Simulation summary

According to DFT (PBEsol), open-framework Si (Si24) in Cmcm has a calculated band gap E_g of 0.43 eV. Measurements on it find a band gap of 1.29 eV (powder, optical absorption edge).
According to PW91, rock salt WN has a calculated band gap E_g of 0.00 eV.